DFT results

formula & symmetry & case & theory & remark & calculated direct band gap [eV] & measured \\
\hline
Pb2BiTaO6 & Amm2 & - & PBE0@PBE & - & 3.659 & - \\
CsRbSn2Cl6 & P4/mmm & at a pressure of 3 GPa & vdW-DF-cx & doubtful: the gap is so narrow that the bands may be crossed or inverted & 0.047 & - \\
SiGe & R-3m & -2% uniaxial strain along [11-20] & PBEsol & doubtful: the gap is so narrow that the bands may be crossed or inverted & 0.825 & - \\
SiO2 & Fd-3m & (111) plane strained biaxially by +1% & WC & - & 5.478 & unstrained SiO2 (P42/mnm): optical gap = 8.75 eV (single crystal, 290 K, optical absorption threshold) \\
ScInGa2O6 & P3m1 & (0001) plane strained biaxially by +1% & r2SCAN0 & - & 4.634 & - \\
ZrO2 & P42/nmc & +0.75% biaxial strain in the (110) plane & LDA & - & 3.994 & ZrO2 (tetragonal, P42/nmc): smallest direct gap = 5.87 eV (film, nanostructure, 5 nm layers in Al2O3 nanolaminate, Al2O3 absorption subtracted, optical transmission and reflection) \\
Ge2Sb2SeTe4 & Cm & - & HSE06 & - & 0.393 & Ge2Sb2SeTe4 (alloy, R-3m): band gap = 0.59 eV (film, FTIR reflectance and ellipsometry) \\
SnSeTe & - & sheet & HSE06 & - & 1.076 & - \\
AlN & P-6m2 & - & HSE06 & - & 2.710 & AlN (F-43m): smallest direct gap = 5.93 eV (film, spectroscopic ellipsometry) \\
GeSe & - & sheet, +1% biaxial strain in its plane & PBE & - & 1.210 & - \\
rock-salt AgCl & - & ε_biax = -3% in the (111) plane, all other strains zero & PBE & - & 3.086 & unstrained AgCl (Fm-3m): smallest direct gap = 5.15 eV \\
Al5As2Sb3 & R3m & - & TPSS & - & 0.702 & - \\